First-principles data

PBEsol predicts that RuSi2 [Fm-3m] has a density of states within about 0.4 eV of the Fermi energy of 0.628 states/eV per atom and a highest Γ-point phonon frequency of the simulation cell of 300.1 cm⁻¹. HSE06@PBE predicts that a two-dimensional crystal of ordered InSbSe₁.₅Te₁.₅ [Cm] (2L) has an electron affinity χ of 4.8 eV. LDA predicts that Hf₄CN₂ (100) [I4/mmm] (film 8.9 angstroms in thickness) has a density of states within about 0.2 eV of the Fermi energy of 0.407 states/eV per atom. PBEsol predicts that ordered Cd₀.₅Hg₀.₅S₀.₅Se₀.₅ (11-20) [P3m1] (film 8.5 angstroms in thickness) has an E_vac − E_VBM of 5.8 eV. PBE gives RuIr (110) [P4/mmm] (film 7.7 angstroms in thickness) an E_vac − EF of 5.2 eV. PBE gives ordered NbAl₀.₅Ga₂.₅ [Cmmm] a ΔH_mix relative to NbGa₃ (I4/mmm) and NbAl₃ (I4/mmm) of 12.76 meV/atom. LDA predicts that a Br-on-S substitution (3-fold site) in Mo₆SnS₈ Chevrel phase (sublattice concentration 1/16) (remark: doubtful) has a density of states within about 0.4 eV of the Fermi energy of 0.411 states/eV per atom. r2SCAN gives a neutral vacancy on the Sc sublattice in ScAlO₃ [R3c] (40-atom host supercell) a cell spin magnetic moment of 3 μB and a maximum spin magnetic moment on a single atom of 0.609 μB. PBEsol+D3(BJ) predicts that Sn2Si4C3Ge3 [Cm] has a density of states within about 0.4 eV of the Fermi energy of 0.144 states/eV per atom. r2SCAN gives cinnabar-type CdTe an average volume per atom of 31 Å³ per atom. Experimentally, CdTe (F-43m) has a volume of 34.01 Å³/atom (diffraction). rSCAN gives a two-dimensional crystal of Cd₂AsPO₆ (remark: doubtful) an electron affinity χ of 5.9 eV. LDA predicts that Co at a substitutional site (site 1 of 2) in 4H-Ag (sublattice concentration 1/36) has a lattice parameter a of 2.829 Å, a c lattice constant of 9.189 Å, a ⟨d⟩ from the doped site to its 12 NNs of 2.781 Å and an atomic volume change ΔΩ/Ω0 of -0.986 %. r2SCAN gives a Ti-on-Sb substitution in Sb₂O₅ [C2/c] (sublattice concentration 1/8) a calculated maximum bandgap in the neighbourhood of the Fermi energy of 1.812 eV and a calculated occupied-unoccupied gap of 0.000 eV. When Sb2O5 (phase not stated) is measured, the band gap is 3.0 eV (anodic passive film on the metal). PBE predicts that ordered In₀.₅Ga₀.₅As₀.₅Sb₀.₅ (11-20) [R3m] (film 8.8 angstroms in thickness) has an electron affinity χ of 4.0 eV. PBEsol0 predicts that Ba₂CaPbTi₄O₁₂ [I4/mmm] (remark: doubtful: it includes the strain energy of another functional's geometry) has a ΔH_mix relative to BaCaTi₂O₆ (P4/mmm) and BaPbTi₂O₆ (P4/mmm) of 2.156 meV/atom. LDA gives Ti₂NbN₃ [I4/mmm] an average volume per atom of 10 Å³ per atom. PBEsol gives a neutral vacancy on the O sublattice (site 3 of 4) in ordered Ge₀.₇₅Si₀.₂₅O₂ [C2] (24-atom supercell, referenced to the pure elements) an energy of formation of 4.0 eV. LDA predicts that a Si-on-Ga substitution (site 2 of 2) in InGa₂Al₃P₆ [Cm] (sublattice concentration 1/6) (remark: doubtful: it includes the strain energy of another functional's geometry) has a substitutional energy of 1.2 eV. HSE06@PBE predicts that wurtzite AlP (11-20) (film 13.5 angstroms in thickness) has a calculated bandgap energy of 2.5 eV. Measurements on bulk AlP (F-43m) find a band gap of 2.45 eV (300 K, indirect). r2SCAN predicts that In2B2AlSb5 [C2221] has an average volume per atom of 27 Å³ per atom. r2SCAN gives B2 YIr (110) (film 4.8 angstroms in thickness) an average nearest-neighbour interatomic distance of 2.803 Å, a film thickness (nucleus to nucleus) of 2.513 Å and a minimum atomic pair distance r_min of 2.803 Å. SevenNet-l3i5 (machine-learned potential) predicts that ordered CdS₀.₂Se₀.₈ (11-20) [R3m] (film 8.7 angstroms in thickness) has a surface energy σ of 0.3 J/m². r2SCAN gives a Sb-on-Se substitution in a sheet of GePtS₂Se₂ (sublattice concentration 1/12) (remark: doubtful: it includes the strain energy of another functional's geometry) a substitutional energy of 1.4 eV. HSE06 predicts that ordered Cd₀.₄Zn₀.₆S₀.₆Se₀.₄ (11-20) [R3m] (film 4.0 angstroms in thickness) has a calculated min. direct gap of 3.494 eV.